Simulation summary

PET-OMAD-S+D3(BJ) (machine-learned potential) predicts that In3AlAs4 (space group Pmm2) has a Voigt–Reuss–Hill shear modulus of 26.60 GPa, a modulus of elasticity (Hill average) of 69.77 GPa, a Hill-averaged Poisson ratio of 0.312, an empirical Vickers hardness estimate of 4.016 GPa, a longitudinal wave speed c_L in a polycrystal of 4.256 km/s and a v_t (polycrystal) of 2.226 km/s.

PBEsol predicts that trigonal Mg4SnSiO8 (space group No. 156) (+1.5% [0001] uniaxial strain, lateral dimensions fixed) has a static dielectric constant κ of 12.

PBE predicts that cubic ordered Ba0.5Sr0.5Sn3 (space group No. 225) has a computed E_gap of 0.0 eV.

PBEsol gives monoclinic YGa2AlN4 (space group No. 6) a formation energy from the elements of -1.0 eV per atom.

PET-OMat-S (machine-learned potential) predicts that monoclinic Pt2Ni2GeSi3 (space group No. 6) has a Voigt–Reuss–Hill shear modulus of 64.16 GPa and a modulus of elasticity (Hill average) of 169.8 GPa.

PBEsol predicts that Ruddlesden-Popper Ba2ZrO4 has an atomic volume of 17 Å^3/atom. Measurements on Ba2ZrO4 (I4/mmm) find a volume of 17.16 Å³/atom (diffraction).

HSE06@PBE gives monoclinic CSi2N4 (space group No. 11) (+2% [010] uniaxial strain, lateral dimensions fixed) a computed E_gap of 3.2 eV.

PBE predicts that hexagonal ZrNbN2 (space group No. 187) has an electronic density of states near the Fermi level (within about 0.2 eV) of 0.394 states/eV per atom and an average Fermi velocity of 4.170 10⁵ m/s.